- ordered CaCu2Te1.5Se0.5 [Cm]: PBEsol V/N 21.9 Å³/atom
- zinc-blende ZnSe [F-43m], uniaxially strained by -3% along [001]: LDA V/N 21.6 Å³/atom; vs experimental value: unstrained ZnSe (F-43m): volume = 22.76 Å³/atom (diffraction)
- Hf2SnS6 [P-3m1], at a pressure of 1.5 GPa: SCAN+rVV10 V/N 21.5 Å³/atom
- Hf2Ru [P4/mmm]: HSE06 V/N 18.7 Å³/atom